Hf2Fe (Fd-3m): theory against experiment

Volume. Calculations give 18.25 Å³/atom with DFT-r2SCAN. Experiment gives 18.29 Å³/atom (diffraction).